First-principles data

Crystal  Symmetry  experimental value  Theory  Cell volume per atom [Å³ per atom]
tetragonal AlAs2B  P-4m2  -  PET-OMat-S (machine-learned potential)  18.5
trigonal Br6GeTlY  P312  -  PET-OMat-S (machine-learned potential)  37.8
monoclinic La5O12Ta2  C2/m  -  r²SCAN  15.6
tetragonal Al2LaY  P4/mmm  -  r²SCAN  25.5
tetragonal Ag9Cu  P4/mmm  -  CHGNet 0.3.0 (machine-learned potential)  17.4
Sr3Bi2O  Cmcm  -  GGA-PBEsol  30.0
tetragonal Pd3Sn  I4/mmm  Pd3Sn (Pm-3m): volume = 15.71 Å³/atom (diffraction)  GGA-PBEsol  15.7
orthorhombic Al2RhW  Cmmm  -  r²SCAN  14.3
rhombohedral AgCu2GaSc4  R-3m  -  r2SCAN+D3(BJ)  17.8
monoclinic As2Ca3Hg2P2  Cm  -  PET-OMAD-S (machine-learned potential)  22.2
hexagonal AsC2GeZr4  P-6m2  -  PET-OMat-S (machine-learned potential)  16.6
tetragonal IrMg2Si2  P4/mbm  -  r²SCAN  16.1